Calculated properties

Measurements on CuSbS2 (chalcostibite, Pnma) find a highest zone-centre phonon of 335 cm⁻¹ (film, Raman). According to HSE06 hybrid DFT, chalcostibite CuSbS2 (under uniaxial strain of +1.2% in the [100] direction) (remark: without LO-TO splitting) has a highest-frequency Γ mode without LO–TO splitting of 347 cm⁻¹.